When GaAlNAs [#156] (biaxial ε_∥ = -3%, (0001) plane) is calculated with r²SCAN, the mean atomic volume is 16 Å³/atom. We ran PBEsol on CrNbN2 [R-3m] and found that its mean atomic volume is 9 Å³/atom. When La3Sc3Hg2C2 [#115] is calculated with PBEsol, the mean atomic volume is 22 Å³/atom. When InAlPAs [#25] is calculated with PET-MAD-S 1.6+D3(BJ) (machine-learned potential), the mean atomic volume is 24 Å³/atom. We ran PBEsol on InGa2Al2Sb5 [#44] (external pressure of 2 GPa) and found that its mean atomic volume is 29 Å³/atom. When anatase-type ZrO2 [I41/amd] (-1.5% biaxial strain in the (001) plane) is calculated with PBE, the mean atomic volume is 14 Å³/atom. Experimentally, unstrained ZrO2 (P21/c) has a volume of 11.74 Å³/atom (diffraction). When NaZnHI2 [#47] is calculated with SevenNet-0 (machine-learned potential), the mean atomic volume is 25 Å³/atom. When Rb2Fe3ZnF12 [C2/m] is calculated with PBE+U, the mean atomic volume is 16 Å³/atom. We ran PET-MAD-S 1.6 (machine-learned potential) on half-Heusler TiPtGe [#216] and found that its mean atomic volume is 18 Å³/atom. We ran MACE-MPA-0 (machine-learned potential) on MgLa2TiO6 [#148] and found that its mean atomic volume is 12 Å³/atom. Experiment gives MgLa2TiO6 (P21/c) a volume of 12.10 Å³/atom (diffraction). We ran revPBE on ZB GaAs (biaxial ε_∥ = +1.5%, (001) plane) and found that its mean atomic volume is 25 Å³/atom. As measured, unstrained GaAs (F-43m) has a volume of 22.59 Å³/atom (diffraction). When K2PbPBr [#65] is calculated with r²SCAN, the mean atomic volume is 36 Å³/atom.